Computed values

Calculations on wurtzite indium arsenide [P63mc] (under biaxial strain of +0.8% in the (10-10) plane) with r²SCAN yield a volume of 28.8 Å³/atom. When unstrained InAs (F-43m) is measured, the volume is 27.79 Å³/atom (diffraction).

Calculations on Cd3 Ni1 Ti8 [P4/mmm] with r2SCAN+rVV10 yield a density of states within about 0.4 eV of the Fermi level of 0.743 states/eV per atom.

Calculations on Fe1 Pd4 Sc5 [P4/mmm] with PBEsol yield a lowest optical phonon at the zone centre (negative if imaginary) of 47.93 cm⁻¹.

With TM, we obtain for InGa6P7 [I-4m2] a hole mass (harmonic mean over directions) of 0.238 m_e.

Calculations on Au1 O2 P1 [Pm] with PBEsol+D3 yield a theoretical smallest direct gap of 2.413 eV.

With HSE06+D3, we obtain for C8H9BrN2O3 [P-1] (remark: doubtful) a hole mass (harmonic mean over directions) of 7.854 m_e.

Calculations on Zr2IrNi3Si4 [P-4m2] (+1% biaxial strain in the (001) plane, other dimensions held) with r²SCAN yield a theoretical band gap of 0.00 eV.

With MACE-MPA-0+D3(BJ) (machine-learned potential), we obtain for Al2 In2 S1 Te3 [P3m1] (biaxially strained by +2% in the (0001) plane, cell otherwise fixed) an energy relative to the unstrained cell of 6.026 meV/atom and a mean in-plane stress, positive in tension of 1.490 GPa.

With r2SCAN+D3(BJ)-ATM, we obtain for CH3N3O2Se [P-1] a static dielectric constant of 4.0.

Calculations on K3OsS4 [I4/mmm] with MACE-MPA-0 (machine-learned potential) (remark: doubtful: it relaxed to a cell whose proportions differ from the given one's by over 8%) yield a lowest optical phonon at the zone centre (negative if imaginary) of -53.77 cm⁻¹.

With HSE06, we obtain for Y2AsPO6 [R3m] a density of 3.675 g/cm³, a mean distance to the nearest neighbour of 1.807 Å, a lattice constant a of 6.008 Å, a lattice constant c of 16.46 Å and a mean distance from the Y site to its first shell of neighbours of 2.249 Å.

Calculations on CSi4 [I41/amd] with HSE06 yield an elastic constant C33 of 234.3 GPa, an elastic constant C44 of 101.8 GPa, a Poisson's ratio (Hill average) of 0.221, a Vickers hardness (empirical estimate) of 13.07 GPa, a longitudinal speed of sound in a polycrystal of 9.575 km/s and a transverse speed of sound in a polycrystal of 5.733 km/s.

Calculations on Pb2Mg2SSe3 [P4mm] with BEEF-vdW yield a hole mass (harmonic mean over directions) of 0.339 m_e.

With MACE-MPA-0 (machine-learned potential), we obtain for Au1 Sb1 Zn1 [P63mc] a lowest optical phonon at the zone centre (negative if imaginary) of 25.32 cm⁻¹.

With PBEsol, we obtain for Ga1 Li2 Sc1 Se2 Te2 [P1] a formation energy of -0.91 eV/atom.

Calculations on Al3 Co4 Nb1 [I4/mmm] (under biaxial strain of -2% in the (001) plane) with PBEsol yield a volume of 12.0 Å³/atom.

With PBEsol, we obtain for Ti2Rh [I4/mmm] a density of states within about 0.2 eV of the Fermi level of 0.468 states/eV per atom and a mean Fermi velocity of 4.165 10⁵ m/s.

Calculations on Ag2 Ba1 Sb2 Sr1 [P-3m1] with HSEsol yield a theoretical band gap of 0.44 eV.

Calculations on Al2 B1 Cu4 In1 S8 [C2] (under biaxial strain of -0.5% in the (001) plane) with HSE06 yield a theoretical band gap of 2.68 eV.

Calculations on Ag1 Cd2 Cu3 Se8 Si2 [C2] with PET-OMAD-S (machine-learned potential) yield a formation energy of -0.35 eV/atom.

Calculations on Sr3PtIn3Sn2 [P-62m] with PET-OMat-S (machine-learned potential) yield a shear modulus (Hill average) of 21.26 GPa, a Young's modulus (Hill average) of 54.70 GPa, an elastic constant C11 of 62.95 GPa, an elastic constant C12 of 29.14 GPa, an elastic constant C13 of 34.16 GPa and an elastic constant C33 of 64.45 GPa.

With BLYP, we obtain for Ga1 In1 Ta4 [C2/m] (remark: doubtful: the average over energy may be far from the value at the Fermi level itself, and can even change the other way) a density of states within about 0.2 eV of the Fermi level of 0.821 states/eV per atom.

Calculations on GaVO4 [I41/a] with SCAN+rVV10 yield a hole mass (harmonic mean over directions) of 2.538 m_e.

Calculations on Au2 Co1 Ga1 Sc4 [R-3m] with SG4 yield a density of states within about 0.2 eV of the Fermi level of 0.673 states/eV per atom.